DFT results

DFT (PBE) run on BaAu in P6_3/mmc finished: net magnetic moment = 0.0 μB per atom
DFT (r2SCAN) run on FeCoAs2 in Pmn2_1 (remark: the magnetic order is undecided) finished: net magnetic moment = 0.2 μB per atom
Our DFT code (r2SCAN) run on SnSe, doped with 10^19 cm⁻³ Na, grown at 200 °C with anion share 1 finished: log10 of the holes per cm³ = 19.08, supersaturation = -0.113 eV
DFT (r2SCAN) run on Hf4Ge5Te3 in C2/m finished: volume = 21 Å³ per atom
HSE06 defect energies in mass action run on Nb-doped WS2 (10^17 cm⁻³) grown at 900 °C with an anion share of 0 finished: log10 of the holes per cm³ = 16.38, supersaturation = -1.18 eV
DFT (r2SCAN) run on pyrochlore-type Sc2Si2O7 finished: volume = 9 Å³ per atom [experiment: Sc2Si2O7 (C2/m): volume = 11.47 Å³/atom (diffraction)]
RPBE run on Ti3Nb2Sn3 in P63/mcm, (10-10) surface finished: adsorption energy of Cl by RPBE = -2.32 eV, adsorption energy of OH by RPBE = -1.70 eV, adsorption energy of Cl less that of OH by RPBE = -0.62 eV
DFT (r2SCAN) run on UAl3 in Pm-3m finished: net magnetic moment = 0.0 μB per atom
DFT (r2SCAN) run on PdPtCu in P3m1 finished: density = 14.39 g/cm³, energy above competing phases = 26 meV/atom, cohesive energy = 4.66 eV/atom, states at Fermi level = 1.05 per eV per atom
DFT (r2SCAN) run on Ni2Cu3Zn in P4mm (remark: the magnetic order is undecided) finished: net magnetic moment = 0.0 μB per atom
PySCF (B3LYP, small basis) run on BCl3, 100 °C finished: saddle energy on oxide = 0.41 eV, reaction energy on oxide = -0.56 eV, log10 of the selectivity for oxide = -3.69, log10 of the exposure that coats the hole, in Pa·s = 3.62
DFT (r2SCAN) run on Nb3CuPb in P4/nmm finished: density = 9.42 g/cm³, cohesive energy = 5.11 eV/atom, states at Fermi level = 0.648 per eV per atom
DFT (r2SCAN) run on Ba2FeNbO6 in Fm-3m finished: largest atomic moment = 3.95 μB, magnetisation = 0.00 T, lead of parallel spins over the best other order = -32 meV per magnetic atom
DFT (r2SCAN) run on CsAgSc2S4 in R3m finished: formation energy = -1.7 eV per atom
DFT (PBE) run on Nb4VSn2Si in I4/mcm finished: calculated band gap = 0.0 eV
hybrid DFT (HSE06) run on PbSb2F14 in P-1 finished: calculated least direct gap = 4.47 eV
r2SCAN+rVV10 run on Zr2Tl2N in P-3m1 finished: density = 10.55 g/cm³, cohesive energy = 5.08 eV/atom, states at Fermi level = 0.531 per eV per atom
HSE with spin-orbit coupling, exact exchange interpolated by composition run on InAs (ε = +1.25%) finished: height of the lowest X or L valley = 1.21 eV
r2SCAN+rVV10 run on K2NiF4-type Ba2RuO4 in I4/mmm finished: formation energy = -2.4 eV per atom
DFT (r2SCAN) run on Pd4S in P-421c finished: formation energy = -0.2 eV per atom [experiment: formation enthalpy = -67 kJ/mol (298 K)]
DFT (r2SCAN) run on SrCaH3(BH4) in P2_1/c finished: volume = 11 Å³ per atom
DFT (r2SCAN) run on Hg4OF6 in P6_3mc finished: volume = 14 Å³ per atom [experiment: volume = 14.19 Å³/atom (diffraction)]
DFT (r2SCAN) run on Ra2ScInO5 in Ima2 finished: density = 7.39 g/cm³, energy above competing phases = 29 meV/atom, cohesive energy = 5.38 eV/atom
DFT (r2SCAN) run on (100) LiLu2Ru surface in Fm-3m finished: work function = 3.0 eV